We ran HSE06 hybrid DFT on InLiSn (F-43m) and found that its computed band gap is 0.0 eV. When CsO₃RbSn₂ (No. 5) is calculated with DFT (PBEsol), the computed band gap is 1.3 eV. We ran AM05 on normal spinel Zn2SnO4 (Fd-3m) (on the lattice of Zn2PbO4) and found that its computed band gap is 0.3 eV. We ran TASK on CaMg₅Se₆ (No. 12) and found that its computed band gap is 4.4 eV. We ran DFT (PBEsol) on MgZn₄ (No. 87) (at the lattice parameters of MgAl₄) and found that its computed band gap is 0.0 eV. We ran mBJ on AlAuSe₂ (No. 84) (at the lattice parameters of AgAlSe₂) and found that its computed band gap is 3.4 eV. When HgLaSi (No. 194) is calculated with HSE06 hybrid DFT, the computed band gap is 0.0 eV. We ran HISS on Ca₂Ru₂Zn (No. 12) and found that its computed band gap is 0.0 eV. We ran DFT (PBEsol) on Al₄PtRh₃ (No. 47) (under an applied pressure of 3 GPa) and found that its computed band gap is 0.0 eV. When ilmenite-type GeMgO₃ is calculated with HSE06 hybrid DFT, the computed band gap is 6.0 eV. Experiment gives GeMgO3 (Pbca) an optical gap of 5.68 eV (polycrystal, 295 K, diffuse reflectance). When IrRh₃ (No. 221) ([001] axis strained uniaxially by +3%) is calculated with optB88-vdW, the computed band gap is 0.0 eV. When Ca2NiSbO6 (Fm-3m) is calculated with HSE06 hybrid DFT, the computed band gap is 0.0 eV.